Formula & Space group & Case & Theory & Remark & Result & expt. \\
\hline
SnSSe & P6$_{3}$mc & nanosheet, 2-layer slab & PBE+D3(BJ) & - & cleavage energy 0.36 J/m2 & - \\
CrPS4 & - & sheet & PBEsol & - & largest spin moment on one atom 2.761 μB & - \\
BaSeS & Cc & - & PBEsol & - & lowest optical phonon at the zone centre (negative if imaginary) 54.69 cm⁻¹ & - \\
Rh$_{3}$CuPd$_{2}$ & P$\bar{6}$2m & - & PET-OMat-S (machine-learned potential) & - & shear modulus (Hill average) 62.07 GPa; Young's modulus (Hill average) 168.5 GPa; highest zone-centre vibration of the computed cell 219.4 cm⁻¹; energy of mixing from RhCu and RhPd in the P-6m2 structure -12.49 meV/atom & - \\
Li$_{21}$AlGa$_{13}$ & R3 & - & MS2 & - & density of states within about 0.4 eV of the Fermi level 0.178 states/eV per atom & - \\
rocksalt aluminium nitride (110) surface & - & d$_{slab}$ = 15.7 Å & PBEsol & - & ionization potential 4.58 eV & AlN (P63mc): ionisation energy 9.5 eV (air-exposed epitaxial film, unchanged after sputter and anneal, synchrotron ARUPS) \\
Cd5STe4 & R3m & (11-20) surface, 9.2 Å film & PBE & - & ionization potential 5.42 eV & - \\
RuFe (110) surface & Pm$\bar{3}$m & d$_{slab}$ = 8.4 Å & MACE-MPA-0 (machine-learned potential) & - & surface energy 2.17 J/m2 & - \\
4H-SiC & P63mc & (10-10) surface, 5.3 Å film, hydrogen-capped & PBE & - & ionization potential 5.11 eV & - \\
In$_{5}$GaTe$_{5}$Se & - & nanosheet & AM05 & doubtful & ionization potential 5.34 eV & - \\
GaAlO$_{3}$ & R3c & - & PBE & - & computed smallest direct gap 3.708 eV & GaAlO3 (alloy, R-3c): band gap 6.45 eV (film, XPS energy-loss onset) \\
ordered KTa$_{0.5}$Nb$_{0.5}$O$_{3}$ & R3m & point defect Zr$_{\mathrm{Nb}}$, 1/4 substitution & PBE & doubtful & net spin moment of the cell 0.317 μB; largest spin moment on one atom 0.026 μB & - \\
Ga$_{5}$AlAs$_{6}$ & P3m1 & point defect Al$_{\mathrm{i}}$[0], 36-site supercell, all Δμ = 0 relative to the elemental phases & r²SCAN & doubtful: it includes the strain energy of another functional's geometry & formation energy 2.36 eV & - \\
ordered In$_{0.2}$Al$_{0.8}$P$_{0.6}$As$_{0.4}$ (010) surface & Cm & d$_{slab}$ = 6.0 Å & PBE & - & mean distance to the nearest neighbour 2.401 Å; distance between the film's outermost nuclei 4.796 Å; shortest distance between two atoms 2.339 Å & - \\
Pb$_{3}$SSe$_{2}$ (010) surface & Immm & d$_{slab}$ = 12.1 Å & PBE0@PBE & - & computed smallest direct gap 2.399 eV & - \\
AlCu & C2/m & - & PBEsol & - & density of states within about 0.2 eV of the Fermi level 0.338 states/eV per atom & - \\
In$_{2}$GaPAs$_{2}$ & P3m1 & - & PET-OMat-S (machine-learned potential) & - & bulk modulus 53 GPa & - \\
ordered In$_{0.75}$Al$_{0.25}$N & Cm & - & MACE-MPA-0 (machine-learned potential) & - & volume 14.6 Å³/atom & - \\
pyrite-type tin(IV) oxide (001) surface & - & d$_{slab}$ = 5.1 Å & PBEsol & - & mean distance to the nearest neighbour 2.011 Å; distance between the film's outermost nuclei 4.198 Å; shortest distance between two atoms 1.973 Å & - \\
calcium difluoride (CaF$_{2}$) & Pmc2$_{1}$ & (010) facet, d$_{slab}$ = 4.2 Å & PBEsol & - & computed smallest direct gap 5.876 eV & bulk CaF2 (Fm-3m): smallest direct gap 12.1 eV (far-UV reflectance) \\
CrB-type ZrNi (001) surface & - & d$_{slab}$ = 6.1 Å & EAM (force field) & - & surface energy 2.03 J/m2 & - \\
ordered W$_{0.25}$Mo$_{0.75}$Se$_{2}$ & Pmm2 & point defect V$_{\mathrm{Se}}$[0] (site 4 of 4), 24-site supercell & HSE06@PBE & - & computed widest gap near the Fermi level 1.039 eV; computed gap between filled and empty levels 1.039 eV & - \\
PbSeO3 & P21/m & - & HSE06@PBE & - & computed band gap 3.89 eV & band gap 3.17 eV \\
Zn$_{3}$NiTiSiO$_{8}$ & R3m & - & PBE & - & computed band gap 1.68 eV & - \\